DFT (PBE) gives B$_{2}$Co$_{3}$Lu in P6/mmm, #191 a spin moment of Co of 0.00 μB.
DFT (PBE) predicts that Co2TiSi in Fm-3m has a spin moment of Co of 1.02 μB and a spin moment of Ti of 0.00 μB.
revPBE gives Heusler Co$_{2}$GaV a spin moment of Co of 0.97 μB and a spin moment of V of 0.16 μB.
r²SCAN0 predicts that Al$_{2}$Co$_{3}$O$_{12}$Si$_{3}$ garnet has a spin moment of Co of 2.72 μB.
When Co2MnSi (Fm-3m) is measured, the ordered moment is 0.75 μB (Heusler, for Co) and the ordered moment is 3.6 μB (L21, for Mn). optB88-vdW gives Heusler Co$_{2}$MnSi in Fm$\bar{3}$m, #225 a spin moment of Co of 1.06 μB and a spin moment of Mn of 2.91 μB.
In experiments on Co (P63/mmc), the ordered moment is 1.71 μB (powder, for Co). r²SCAN+D3 gives hcp Co in P6$_{3}$/mmc, #194 a spin moment of Co of 1.88 μB.
Experimentally, BaCoF4 (Cmc21) has an ordered moment of 3.4 μB (for Co, 4.7 K). r²SCANh gives BaCoF$_{4}$ in Cmc2$_{1}$, #36 a spin moment of Co of 2.61 μB.
Experimentally, Co2TiSn (Fm-3m) has an ordered moment of 1.03 μB (for Co, Moment per Co). revPBE+D3 gives Heusler Co2TiSn in Fm-3m a spin moment of Co of 1.04 μB and a spin moment of Ti of 0.01 μB.
DFT (PBEsol) predicts that BCo in Pnma, #62 has a spin moment of Co of 0.00 μB.
Experiment gives Co3S2Sn2 (R-3m) an ordered moment of 0.3 μB (rhombohedral shandite, for Co, earlier transport measurements as cited). PBE+U predicts that shandite Co$_{3}$S$_{2}$Sn$_{2}$ has a spin moment of Co of 1.23 μB.
In experiments on CoO6Sb2 (P42/mnm), the ordered moment is 3.3 μB (for Co, give or take 0.2, extrapolated to 0 K, by neutron diffraction). r²SCANh predicts that trirutile CoO$_{6}$Sb$_{2}$ has a spin moment of Co of 2.61 μB.
DFT (r2SCAN) gives CoNb2O6 in Pbcn a spin moment of Co of 2.55 μB.
vdW-DF-cx gives B2 AlCo in Pm$\bar{3}$m, #221 a spin moment of Co of 0.00 μB.
hybrid DFT (HSE06) predicts that CoCu$_{2}$S$_{4}$Sn in I$\bar{4}$2m, #121 has a spin moment of Co of 2.51 μB.
In experiments on CoPS3 (C2/m), the ordered moment is 3.36 μB (for Co, at 4 K, by neutron diffraction, on a single crystal). RPBE predicts that CoPS3 in C2/m (remark: it relaxed far from the starting structure) has a spin moment of Co of 0.93 μB.
rVV10 predicts that L21 Co$_{2}$FeGa has a spin moment of Co of 1.23 μB and a spin moment of Fe of 2.74 μB.
Experiment gives CoF2 (P42/mnm) an ordered moment of 2.57 μB (rutile, powder, for Co, neutron diffraction). RPBE predicts that CoF2 in P42/mnm has a spin moment of Co of 2.56 μB.
In experiments on Sr2Co2O5 (Ima2), the ordered moment is 3.12 μB (for Co, give or take 0.13, the larger of two, on the octahedral site, at 10 K, by neutron diffraction, on a powder). r²SCAN+U gives Sr2Co2O5 in Ima2 a spin moment of Co of 2.77 μB and a spin moment of O of 0.24 μB.
Experiment gives Co2FeGe (Fm-3m) an ordered moment of 2.56 μB (for Fe, 5 K, powder neutron diffraction). PBE0 predicts that Heusler Co$_{2}$FeGe in Fm$\bar{3}$m, #225 has a spin moment of Co of 1.59 μB and a spin moment of Fe of 3.31 μB.
vdW-DF3-opt2 gives CoGa$_{3}$ in P4$_{2}$/mnm, #136 a spin moment of Co of 0.00 μB.
Experiment gives Co3O4 (Fd-3m) an ordered moment of 3.02 μB (normal spinel, for Co). rVV10 predicts that Co$_{3}$O$_{4}$ in Fd$\bar{3}$m, #227 has a spin moment of Co of 2.13 μB.
rVV10 predicts that B$_{2}$Co$_{3}$Y in P6/mmm, #191 has a spin moment of Co of 0.00 μB.
r²SCAN+D3 gives Co3S4 in Fd-3m a spin moment of Co of 1.94 μB.
revPBE+D3 gives Na7Co2O6 in C2/c a spin moment of Co of 2.35 μB and a spin moment of O of 0.26 μB.
Experiment gives CoO (Fm-3m) an ordered moment of 3.8 μB (for Co, bulk). r²SCAN+D4 gives rock-salt CoO in Fm$\bar{3}$m, #225 a spin moment of Co of 2.50 μB.
When CoF3K (Pm-3m) is measured, the ordered moment is 3.3 μB (perovskite, for Co). AM05 predicts that perovskite CoF$_{3}$K in Pm$\bar{3}$m, #221 has a spin moment of Co of 2.45 μB.
PBEsol with its own U and V gives alpha-CoI$_{2}$ (geometry from r2SCAN+U with rVV10 dispersion) a spin moment of Co of 2.64 μB.
As measured, CoBr2 (P-3m1) has an ordered moment of 2.8 μB (for Co, neutron diffraction). vdW-DF3-opt2 gives CoBr2 in P-3m1 a spin moment of Co of 2.42 μB.
vdW-DF-cx predicts that Al$_{5}$Co$_{2}$ in P6$_{3}$/mmc, #194 has a spin moment of Co of 0.00 μB.
vdW-DF-cx gives L21 Co$_{2}$GaTi a spin moment of Co of 0.59 μB.
DFT (PBEsol) predicts that inverse spinel CoGa$_{2}$O$_{4}$ in Imma, #74 has a spin moment of Co of 2.41 μB.
DFT-LDA predicts that C$_{2}$CoLu in Amm2, #38 has a spin moment of Co of 0.00 μB.